compound	space group	system	method	remark	result	experimental value
demicheleite-(I) (BiSI)	Pnma	(010) surface, 4.2 Å film	PW91	-	calculated energy gap 2.29 eV	bulk BiSI (Pnma): band gap 1.63 eV (band-edge photoluminescence peak at room temperature)
BaSrTi2O6 (barium strontium titanium oxide)	Cm	neutral V_Ti center (site 1 of 2), 30-atom cell, from the pure elements	SevenNet-0 (machine-learned potential)	-	defect formation enthalpy ΔHf 13.82 eV	-
Nb4CN2	I-4m2	(100) surface, 8.8 Å film	r2SCAN+SOC	-	D(E) averaged from about 0.2 eV below to about 0.2 eV above EF 0.493 states/eV per atom	-
GaAl2PAs2	I-4m2	(100) surface, 4.0 Å film	PBE	-	calculated smallest direct gap 1.935 eV	-
Bi4S3Te3	Cm	-	LDA	-	volume 28.5 Å3/atom	-
Au-Cu-Sn compound AuCuSn8	C222	(100) surface, 6.4 Å film	WC	doubtful: it includes the strain energy of another functional's geometry	E_surf 0.63 J/m²	-
WMoTe4 (tungsten molybdenum telluride)	P21/m	P_Te center (site 4 of 4), 12.5% P	PBE+D3(BJ)	doubtful	lattice constant c 13.22 Å	-
CrBr3 (chromium bromide)	-	two-dimensional crystal	WC	-	conduction band minimum below the vacuum level 4.79 eV	-
Al4SbP3	P-43m	-	HSE06	-	calculated energy gap 1.22 eV	-
PtPdSi2 (platinum palladium silicide)	Pmc21	(010) surface, 6.1 Å film	PBE	-	WF 4.89 eV	-
Mg6N2PSb	P4/mmm	-	PBEsol	-	lattice parameter a 4.246 Å; lattice constant c 8.498 Å	-
zinc-blende GaN	F-43m	(110) surface, 6.4 Å film	HSE06@PBE	-	calculated energy gap 2.83 eV	bulk GaN (zincblende, F-43m): band gap 3.3 eV (extrapolated to 0 K)
Sn2SSeTe2	P3m1	neutral Sn_Te center (site 2 of 2), 24-atom cell, from the pure elements	SevenNet-l3i5 (machine-learned potential)	doubtful: it includes the strain energy of another functional's geometry	defect formation enthalpy ΔHf -0.50 eV	-
GeSi2	P-3m1	Bi substituting for Ge, under +1% of biaxial strain in the (0001) plane ({111} on the underlying cubic axes), 1 in 8	LDA	doubtful	total spin moment ms of the cell 0.000 μB; largest local magnetic moment (spin contribution) 0.000 μB	-
CaIrO3	Cmcm	-	r2SCAN	-	D(E) averaged from about 0.4 eV below to about 0.4 eV above EF 0.308 states/eV per atom; spin polarization P close to the Fermi level -44.03 %	-
Ta2AsP	Imm2	(010) surface, 6.7 Å film	optB88-vdW	-	WF 4.92 eV	-
TiSe2 (titanium selenide)	-	vanadium incorporated on the Ti sublattice in a sheet, 1 in 12	r2SCAN	-	D(E) averaged from about 0.4 eV below to about 0.4 eV above EF 0.246 states/eV per atom; spin polarization P close to the Fermi level 30.06 %; total spin moment ms of the cell 1.587 μB; largest local magnetic moment (spin contribution) 1.518 μB	-
wurtzite ZnSe	-	(10-10) surface, 3.4 Å film	WC	-	conduction band minimum below the vacuum level 3.18 eV	ZnSe (cubic, F-43m): electron affinity 4.09 eV
Fe-Co-Ni compound Fe2CoNi	Cm	(010) surface, 3.8 Å film	r2SCAN+rVV10	-	WF 4.12 eV	-
Zn3Si2GeN6	P31m	Ga substituting for Si, 1 in 6	PBE	doubtful	total spin moment ms of the cell 0.187 μB; largest local magnetic moment (spin contribution) 0.030 μB	-
Mg2ZnCuO4 (magnesium zinc copper oxide)	Pm	-	RPBE	-	net magnetic moment μ 0.12 μ_B/atom	-
hexagonal diamond Si	-	(10-10) surface, 13.3 Å film, hydrogen-capped	BLYP	-	conduction band minimum below the vacuum level 3.49 eV	-
inverse spinel MgGa2O4	Imma	neutral V_Ga center (4-fold site), 28-atom cell, from the pure elements	PBE	-	defect formation enthalpy ΔHf 9.28 eV	-
InF3 (indium fluoride)	R-3c	Ga_In center, 1 in 8	r2SCAN	-	lattice parameter a 5.195 Å; lattice constant c 14.53 Å; ⟨d⟩ from the doped site to its 6 NNs 1.913 Å; volumetric strain based on volume per atom -3.415 %	-
1T-SnS2	-	two-dimensional crystal, 2 layers	PBEsol+D3(BJ)	-	directional harmonic mean hole mass ⟨1/mh*⟩⁻¹ 0.422 mₑ	-
Mg-Sc-Ga compound MgSc2Ga2	P4/mbm	-	PBEsol	-	D(E) averaged from about 0.4 eV below to about 0.4 eV above EF 0.703 states/eV per atom	-
Hf3TiC4 (hafnium titanium carbide)	Cmmm	-	AM05	-	D(E) averaged from about 0.4 eV below to about 0.4 eV above EF 0.154 states/eV per atom	-
YFe2Si2 (yttrium iron silicide)	I4/mmm	(100) surface, 3.9 Å film	PBEsol	doubtful	mean NN distance 2.358 Å; extent of the slab's atomic coordinates along the surface normal 2.662 Å; separation of the closest pair of atoms 2.291 Å	-
WMo3S7Te	P3m1	Sb_Mo center (site 3 of 3), 1 in 9	vdW-DF-C09	doubtful: it includes the strain energy of another functional's geometry	ΔE_sub 4.42 eV	-
Mn3O4	I41/amd	neutral O interstitial, 28-atom cell, O-rich	PBE	not the ground state	defect formation enthalpy ΔHf -0.09 eV	-
Nb-Mo compound NbMo5	Cmmm	(010) surface, 6.7 Å film	PBEsol	-	mean NN distance 2.668 Å; extent of the slab's atomic coordinates along the surface normal 4.644 Å; separation of the closest pair of atoms 2.630 Å	-
monoclinic HfO2	P21/c	(001) surface, 5.2 Å film	PBEsol	-	ionization potential 7.18 eV	-